monoclinic RuNi₂IrSi₄ (space group #6), at p = 6 GPa by DFT (LDA) -> DOS near E_F (about ±0.2 eV) 0.325 states/eV per atom
trigonal In₃Au₂Co (space group #156) by PW91 (remark: doubtful) -> DOS near E_F (about ±0.2 eV) 0.617 states/eV per atom
orthorhombic Ni₂CoSi₆ (space group #71) by optB86b-vdW -> DOS near E_F (about ±0.2 eV) 0.163 states/eV per atom
B27 iron monoboride, under biaxial strain of +1% in the (001) plane by DFT-PBE -> DOS near E_F (about ±0.2 eV) 0.797 states/eV per atom, spin polarization around the Fermi energy -70.45 %, largest on-site spin moment 1.253 μB, ΔE vs. the undeformed cell 2.351 meV/atom, mean in-plane stress (negative in compression) 4.924 GPa; vs lab value: unstrained FeB (Pnma): ordered moment 1.1 μB (for Fe, 4 K, magnetisation)
tetragonal Al₂CoIr (space group #123) by DFT-PBE -> DOS near E_F (about ±0.2 eV) 0.275 states/eV per atom, Fermi-surface average of v_F 4.487 10⁵ m/s, spin polarization around the Fermi energy 25.93 %, largest on-site spin moment 0.324 μB
NiCu2Al5 (space group Pmm2), on the lattice of NiAg2Al5 by DFT-PBEsol -> DOS near E_F (about ±0.2 eV) 0.384 states/eV per atom
monoclinic CuAg₂Co (space group #10), +1.6% (010) biaxial strain, out-of-plane dimension fixed by optB88-vdW -> DOS near E_F (about ±0.2 eV) 0.924 states/eV per atom, Fermi-surface average of v_F 2.904 10⁵ m/s, spin polarization around the Fermi energy -67.06 %, largest on-site spin moment 1.539 μB
beta1-AlCu₃ (space group #225) by DFT-r2SCAN -> DOS near E_F (about ±0.2 eV) 0.257 states/eV per atom, Fermi-surface average of v_F 12.21 10⁵ m/s